Simulation summary

Q: What does PET-MAD-S 1.6 (machine-learned potential) give for the (100) surface of Mg2CaSn2S5 in I4/mmm (8.0 Å film)?
A: The surface energy is 0.4 J m⁻².

Task: estimate the LDA result for MoSi in P213 (remark: doubtful: the average over energy may be far from the value at the Fermi level itself, and can even change the other way).
Answer: electronic density of states near the Fermi level (within about 0.4 eV) 0.652 states/eV per atom

Task: estimate the r2SCAN result for Au substituting for Ni in Ni3Si in R-3m (under +1.2% of biaxial strain in the (111) plane, 16.7% Au).
Answer: electronic density of states near the Fermi level (within about 0.4 eV) 0.455 states/eV per atom

Task: estimate the PBEsol result for CsRbTl2Bi4O8 in C2.
Answer: CBM effective mass 0.70 m_e

Task: estimate the PBEsol result for HgCdS2 in Cm.
Answer: calculated energy of the lowest unoccupied state relative to the highest occupied state 0.110 eV

Q: What does LAK give for neutral H in an interstitial position in Li3Pb in Fm-3m (32-atom simulation cell, Pb-rich chemical potentials) (remark: doubtful: it includes the strain energy of another functional's geometry)?
A: The formation enthalpy is 0.5 eV.

Task: estimate the PET-OMAD-S (machine-learned potential) result for 1T-TiSe2 (remark: doubtful: it includes the strain energy of another functional's geometry).
Answer: E_form -1.1 eV/atom

Task: estimate the r2SCAN result for SbPbAsO6 (11-20) in P312 (d_slab = 10.4 Å).
Answer: surface energy 0.9 J m⁻²

Task: estimate the PBE result for RuB2-type OsB2 (100) (d_slab = 8.6 Å) (remark: doubtful: it includes the strain energy of another functional's geometry).
Answer: surface energy 2.5 J m⁻²

Q: What does PBEsol give for YSc2InAlN5 in Imm2?
A: The calculated energy gap is 0.7 eV.

Q: What does AM05 give for a neutral K interstitial in K3BaSe2Cl in P4/mmm (28 atoms per supercell) (remark: doubtful: the moment doesn't fit the electron count, so bands are partly filled on this k-mesh)?
A: The total spin moment per cell is 0.750 μ_B and the largest atomic spin magnetic moment is 0.010 μ_B.

Task: estimate the PW91 result for Na4H3F in Pm-3m.
Answer: polycrystalline longitudinal elastic wave velocity vl 5.735 km s⁻¹, polycrystalline shear wave velocity 3.520 km s⁻¹ and elastic-constant Debye temperature TD 484.4 K

Q: What does HSE06@PBE give for a free-standing 2D crystal of 1T-SnSSe (2-layer slab) (remark: doubtful)?
A: The electron affinity χ is 4.8 eV.

Task: estimate the PBE0@PBE result for ZnO (10-10) (d_slab = 5.7 Å).
Answer: ionization energy 7.8 eV
In the lab, it shows an ionisation energy of 7.82 eV ((10-10) face).

Task: estimate the MACE-MPA-0 (machine-learned potential) result for Cd2ZnHgSSe3 in Pm.
Answer: polycrystalline shear wave velocity 1.635 km s⁻¹ and elastic-constant Debye temperature TD 181.0 K

Task: estimate the PBE+D3(BJ) result for a neutral Ta interstitial in TaMoS3Te in P3m1 (24 atoms per supercell) (remark: doubtful).
Answer: electronic density of states near the Fermi level (within about 0.4 eV) 0.273 states/eV per atom

Task: estimate the LAK result for a neutral Si interstitial in Si3CSn2 in P3m1 (24-atom cell).
Answer: electronic density of states near the Fermi level (within about 0.4 eV) 0.187 states/eV per atom

Task: estimate the PBE result for ordered RuGe0.5Si0.5 (001) in P21 (d_slab = 14.5 Å).
Answer: surface energy 2.1 J m⁻²

Task: estimate the PBE result for a neutral La antisite on the Sr site in Sr2LaRuO6 in R-3 (30-atom supercell, elemental reference states) (remark: not the ground state; doubtful: it includes the strain energy of another functional's geometry).
Answer: formation enthalpy -1.5 eV

Task: estimate the PBE+D3(BJ) result for P substituting for Se in 1T-HfSe2 in P-3m1 (5.56% P).
Answer: unit cell dimension a 3.706 angstrom, c-axis lattice parameter 6.074 angstrom, avg. dopant–NN distance (3 neighbors) 2.527 angstrom and relative change in volume per atom -0.932 %

Task: estimate the PBE result for Sb substituting for W (site 2 of 2) in WMoN2 in P3m1 (1 in 8) (remark: doubtful).
Answer: substitutional energy 4.6 eV

Task: estimate the r2SCAN result for WZ InP (10-10) (d_slab = 14.4 Å).
Answer: ionization energy 5.3 eV
Experimentally, InP (F-43m) has an ionisation energy of 5.7 eV (photoemission threshold).

Task: estimate the PBEsol result for CsRbLa2Si8 in C2.
Answer: E_form -0.2 eV/atom

Task: estimate the PET-MAD-S 1.6+D3(BJ) (machine-learned potential) result for Sr3P4 in Fdd2.
Answer: mean atomic volume 25 Å³ per atom
Measurements on Sr3P4 (Fdd2) find a volume of 25.90 Å³/atom (diffraction).